DFT results

According to DFT (PBE), hexagonal Pd8In3Sn (space group P-6m2, No. 187) has a volume per atom of 17.2 Å³ per atom.
At the GFN1-xTB (tight binding) level, WMoSe4 (space group Pmmn) (+0.5% biaxial strain in the (010) plane) (remark: doubtful) shows a me* of 0.87 m_0.
According to DFT (PBE), trigonal MgZnSe2 (space group P3m1, No. 156) (+1.5% strain applied along the [11-20] axis) (remark: without LO-TO splitting) has an ω_max(Γ) of 281 cm^-1.
According to DFT (PBE), Heusler ScPd2In has a c44 of 60.50 GPa, a direction-averaged ωp of 5.652 eV, a direction-averaged resistivity scaling figure of merit (ρ0λ) of 10.11 10⁻¹⁶ Ω m², a Poisson's ratio (Hill) of 0.354, a speed of sound (longitudinal, polycrystalline) of 4.435 km/s and a transverse wave speed cT in a polycrystalline solid of 2.106 km/s.
Experiment gives LaSn3 (Pm-3m) a volume of 27.34 Å³/atom (diffraction). At the DFT (PBEsol) level, AuCu3-type LaSn3 shows a volume per atom of 26.5 Å³ per atom.
According to HSEsol, a sheet of V2O5 (+1.5% biaxial strain in its plane) has a conduction band minimum below the vacuum level of 7.00 eV.
According to DFT-LDA, CuCo2Pd (space group P4mm) has a formation enthalpy of 0.07 eV atom⁻¹.
According to r2SCAN meta-GGA, orthorhombic KAlZr2O6 (space group Amm2, No. 38) has a calculated smallest valence-to-conduction band gap at the same k-point of 3.943 eV.
According to DFT (PBE), HfZr3O8 (space group P-4m2) has a me* of 0.88 m_0.
At the DFT (PBEsol) level, orthorhombic TiVSi2 (space group Pmmm, No. 47) (+2.4% shear deformation between [100] and [010]) shows an average DOS within approximately ±0.2 eV of the Fermi level of 0.707 states/eV per atom and an average Fermi velocity of 3.790 10⁵ m/s.
According to MACE-MPA-0 (machine-learned potential), hexagonal Zr6CoAlSb (space group P-62c, No. 190) (remark: doubtful: it relaxed to a cell whose proportions differ from the given one's by over 8%) has a bulk modulus of 108 GPa.
In experiments on unstrained SiC (R3m), the volume is 10.33 Å³/atom (diffraction). At the GFN1-xTB (tight binding) level, 4H-SiC (+0.75% (0001) biaxial strain) shows a volume per atom of 11.4 Å³ per atom.
At the PBE+D3 level, Ba2O3 (space group I41md) shows a volume per atom of 19.6 Å³ per atom.
According to HSE06@PBE, an atomically thin sheet of PbSnCl4 (+1% uniaxial strain along the shortest lattice vector) (remark: doubtful: the step to a band edge, which was taken from another method's bands, may not hold here) has a valence band maximum below the vacuum level of 7.43 eV.
According to revPBE, hexagonal CaPb2 (space group P63/mmc, No. 194) (-1% (0001) biaxial strain) has an average DOS within approximately ±0.2 eV of the Fermi level of 0.432 states/eV per atom, an E_strained − E_unstrained of 2.042 meV per atom and an average in-plane stress (tensile positive) of -0.903 GPa.
At the PET-OMat-S (machine-learned potential) level, tausonite (SrTiO3) (-1.5% strain applied along the [001] axis) shows a wavenumber of the lowest-lying optical phonon at the Brillouin zone centre (negative if imaginary) of -148.2 cm^-1.